Computed values

Compound, Symmetry, System, Method, Remark, Cell volume per atom [A^3/atom], expt.
Ca₂LaNbO₆, R3, pressurized to 4 GPa, PBEsol, -, 13.7, -
SbSc, P6₃/mmc, -, HSEsol, -, 25.1, SbSc (Fm-3m): volume = 25.14 Å³/atom (diffraction)
O₂S, P2₁2₁2₁, pressurized to 4 GPa, r²SCAN+D3(BJ), -, 13.9, "O2S (Aea2) at ambient pressure: volume = 18.45 Å³/atom (143 K, diffraction)"
BaCaO2, P63/mmc, -, MACE-MPA-0+D3(BJ) (machine-learned potential), -, 17.2, -
Ag₃RbTe₂, P-3m1, -, optPBE-vdW, doubtful: it relaxed to a cell whose proportions differ from the given one's by over 8%, 36.6, Ag3RbTe2 (C2/m): volume = 28.47 Å³/atom (diffraction)
AgCu₂GaO₄, I-42m, -, HISS, -, 11.6, -
Li₄RaSb₂, R-3m, biaxially strained by -1% in the (0001) plane, HSEsol, -, 24.4, -
CdHgS₂, I-42d, -, HSE06, -, 25.7, -